Computed values

Within G0W0@r2SCAN, PbGaF7 (C2/m) is found to have a computed band gap by G0W0 of 4.82 eV.
CsYTe2 (R-3m) was studied in G0W0@r2SCAN, where its computed band gap by G0W0 equals 2.60 eV.
Within G0W0@r2SCAN, Cs6ZnAs2Te (R-3m) is found to have a computed band gap by G0W0 of 2.05 eV.
Na3Pr2YO6 (C2/c) was studied in G0W0@r2SCAN (remark: 4f levels left out), where its computed band gap by G0W0 equals 6.23 eV.
Within G0W0@r2SCAN, ScSbO4 (P2/c) is found to have a computed band gap by G0W0 of 5.33 eV.
Within G0W0@r2SCAN, TiO2 (C2/m) is found to have a computed band gap by G0W0 of 4.22 eV. When TiO2 (anatase, I41/amd) is measured, the band gap is 3.2 eV (bulk).
Within G0W0@r2SCAN, Pb3ZrTi2O12 (P2/c) is found to have a computed band gap by G0W0 of 1.81 eV.
BeCrV2B2O12 (C2) was studied in G0W0@r2SCAN, where its computed band gap by G0W0 equals 4.27 eV.
Within G0W0@r2SCAN, Ga6SbIO14F2 (C2/m) is found to have a computed band gap by G0W0 of 2.68 eV.
Cd6Zn(SH)S6Cl (Cm) was studied in G0W0@r2SCAN, where its computed band gap by G0W0 equals 2.86 eV.
Li6Nb5WOF35 (P1) was studied in G0W0@r2SCAN, where its computed band gap by G0W0 equals 5.15 eV.
Within G0W0@r2SCAN, RbAl7O2N6 (I-4m2) is found to have a computed band gap by G0W0 of 5.73 eV.
PbTiO4 (C2/c) was studied in G0W0@r2SCAN, where its computed band gap by G0W0 equals 2.61 eV.
Within G0W0@r2SCAN, NbVO5 (Pnma) is found to have a computed band gap by G0W0 of 3.52 eV.
Be3N2 (P6_3/mmc) was studied in G0W0@r2SCAN, where its computed band gap by G0W0 equals 5.46 eV. Experiment gives Be3N2 (Ia-3) a band gap of 3.8 eV (film, ellipsometry).
Within G0W0@r2SCAN, Na2InGaGe4N8 (P1) is found to have a computed band gap by G0W0 of 3.10 eV.
Within G0W0@r2SCAN, Si4O7Te (Cm) is found to have a computed band gap by G0W0 of 6.29 eV.
SrSeO3 (P2_1/m) was studied in G0W0@r2SCAN, where its computed band gap by G0W0 equals 6.36 eV.
Pt2Br3F5 (P2/c) was studied in G0W0@r2SCAN, where its computed band gap by G0W0 equals 2.83 eV.
CsLi4AlAs2S (Ibam) was studied in G0W0@r2SCAN, where its computed band gap by G0W0 equals 2.82 eV.
AlSi3C3NF (P-3m1) was studied in G0W0@r2SCAN, where its computed band gap by G0W0 equals 2.35 eV.
Within G0W0@r2SCAN, PbGe4O10 (Pnnm) is found to have a computed band gap by G0W0 of 2.75 eV.
hexagonal GaS was studied in G0W0@r2SCAN, where its computed band gap by G0W0 equals 2.71 eV. In experiments on it, the band gap is 2.53 eV (beta polytype, hexagonal, 300 K, photomodulated reflectance).